Simulation summary

Experiment gives KMnF3 (Pm-3m) a volume of 14.66 Å³/atom (190 K, diffraction). Within PET-OMat-S (machine-learned potential), cubic perovskite KMnF3 is found to have a cell volume per atom of 15.5 Å³ per atom.
stannite CuZn2InSe4 (1.5 GPa) was studied in DFT (PBE), where its lowest zone-centre optic mode frequency (negative when imaginary) equals 60.17 1/cm.
ZrTa2C3 (P-3m1) (+0.8% uniaxial strain along [0001]) was studied in DFT (PBEsol), where its N(E) within ~0.2 eV of E_F equals 0.290 states/eV per atom, its strain energy E_s equals 1.050 meV atom⁻¹ and its uniaxial stress (tension positive) equals 3.606 GPa.
Within DFT (PBE), tetragonal La2Co2Cd (P4/mbm, tetragonal) is found to have a unit cell dimension a of 7.460 angstrom and a c of 4.055 angstrom.